Simulation summary

Formula & Space group & System & Functional & E$_{f}$ [eV/atom] & measured \\
\hline
Na2Ti6O13 & C2/m & - & RPBE & -2.75 & formation enthalpy -6320 kJ/mol (powder, 298.15 K, hydrofluoric acid solution calorimetry) \\
Ta$_{2}$AlC MAX phase & No. 194 & - & PBEsol & -0.58 & - \\
klockmannite copper(II) selenide & - & - & optB88-vdW & -0.13 & formation enthalpy -39.5 kJ/mol (298 K) \\
magnesium orthoborate & No. 58 & - & PBE+D3 & -2.71 & - \\
rock-salt CsH & Fm-3m & on the r2SCAN+rVV10 structure & RPA & -0.28 & formation enthalpy -49.9 kJ/mol, or -0.259 eV/atom (NaCl type, 298 K) \\
Ni3Sn-type lanthanum trialuminide & - & - & AM05 & -0.43 & formation enthalpy -176 kJ/mol, or -0.456 eV/atom (powder, direct calorimetry) \\
Li$_{2}$In$_{2}$SiS$_{6}$ & No. 9 & - & r²SCAN+D4 & -1.05 & - \\
NaCl-type thulium arsenide & - & - & PBE+D3 & -1.55 & formation enthalpy -72.8 kcal/mol (NaCl structure) \\